Simulation summary

At the r²SCAN level, Nb substituting for Ti (11-fold site) in Ti [P6/mmm] (1 in 48) shows a density of states within about 0.4 eV of the Fermi energy of 1.052 states/eV per atom.

According to vdW-DF-cx, TaNbRh6 [P4/mmm] has a density of states within about 0.4 eV of the Fermi energy of 0.634 states/eV per atom.

At the MACE-MPA-0 (machine-learned potential) level, V_O^{×} (site 4 of 4) in Hf2TaNbO8 [Cmm2] (24-atom cell, μ_i = μ_i(pure element)) shows a defect formation energy of 5.65 eV.

At the r²SCAN level, the (001) surface of NbNi2 [I4/mmm] (11.7 Å film) shows a work function of 5.11 eV.

According to PBEsol, YIr2O6 [P-31m] (remark: not the ground state) has an incompressibility of 162 GPa.

At the PBEsol level, the (11-20) surface of Fe3Ni5 [R3m] (6.2 Å thick) shows a net spin moment of 1.45 μB per atom.

According to r²SCAN, Ba2Zn4Ga3Ge [C222] has a density of states within about 0.4 eV of the Fermi energy of 0.427 states/eV per atom.

According to r²SCAN, a (110) film of MoCr (about 10 Å thick) has a density of states within about 0.2 eV of the Fermi energy of 0.854 states/eV per atom.

At the r²SCAN level, the (101) surface of Sc4Rh5In [P4/mmm] (12.6 Å thick) shows a work function of 3.39 eV.

At the PET-OMat-S (machine-learned potential) level, RuCo2AlC [P4/mmm] shows a formation energy from the elements of -0.22 eV per atom.

At the SevenNet-0 (machine-learned potential) level, the (001) surface of B1 cadmium oxide (7.1 Å thick) shows a surface energy of 0.53 J/m2. Experiment gives CdO (Fm-3m) a mean surface energy of 0.5 J/m² (rough surface enthalpy from heat of dissolution of powder, heat of solution calorimetry).

At the HSEsol level, a (101)-oriented film of RhSn2 (roughly 11 Å in thickness, outermost Sn sites occupied by Pb) shows a density of states within about 0.2 eV of the Fermi energy of 0.441 states/eV per atom.

At the LDA level, N substituting for O in Ba3InO [Pm-3m] (25% N) shows a density of states within about 0.4 eV of the Fermi energy of 0.803 states/eV per atom.

According to TASK, a (110)-oriented film of SrTcO3 (thickness ≈ 10 Å, indices referred to the ordered cell) has an EA of 2.63 eV.

At the evGW0@r2SCAN level, a 2D sheet of WMoS3Te [Pm] (1-layer slab) shows a calculated smallest direct gap of 2.501 eV.

According to SevenNet-l3i5 (machine-learned potential), Co_Y^{×} (next to 8 Ni) in Y3CoNi2 [P4/mmm] (24-atom cell, μ_i = μ_i(pure element)) has a defect formation energy of 1.87 eV.

According to r²SCAN, Cu4Ge [I4/m] has an incompressibility of 148 GPa.

According to r2SCAN+rVV10, V_Rh^{×} (next to 2 Co and 10 Rh) in Rh7Co2 [P-31m] (27-site supercell, μ_Rh at the Rh-rich limit) (remark: not the ground state; doubtful: it includes the strain energy of another functional's geometry) has a defect formation energy of 2.13 eV.

At the PBEsol level, Ti substituting for V in V2Ir9Zn [P4/mmm] (1 in 8) shows a substitution energy of -0.79 eV.

At the AM05 level, the (110) surface of HfNi2Ga [Fm-3m] (6.4 Å thick) shows a work function of 3.70 eV.

At the HSE06 level, V_Zn^{×} (site 3 of 3) in Zn6S2Se3Te [P-4m2] (cell size N_atoms = 24) shows a calculated largest E_g near the Fermi energy of 2.192 eV and a calculated electronic gap between occupied and empty levels of 0.000 eV.

At the r²SCAN level, Pd5Al3 [Pbam] shows a unit-cell parameter a of 5.373 angstrom, a cell length b of 10.52 angstrom and a length of lattice vector c of 4.043 angstrom. Experimentally, it has a = 5.35, b = 10.41, c = 4.03 Å (diffraction, on the paper's own axes).

At the r2SCAN+rVV10 level, the (110) surface of WO2 [Fm-3m] (5.2 Å film) shows a work function of 4.29 eV. In the lab, WO2 (P21/c) shows a work function of 4.95 eV.

According to HSE06, Ga_Sn in Pd2AuSn [P4/mmm] (1 out of 8) (remark: doubtful: it relaxed to a cell whose proportions differ from the given one's by over 8%) has a density of states within about 0.4 eV of the Fermi energy of 0.329 states/eV per atom.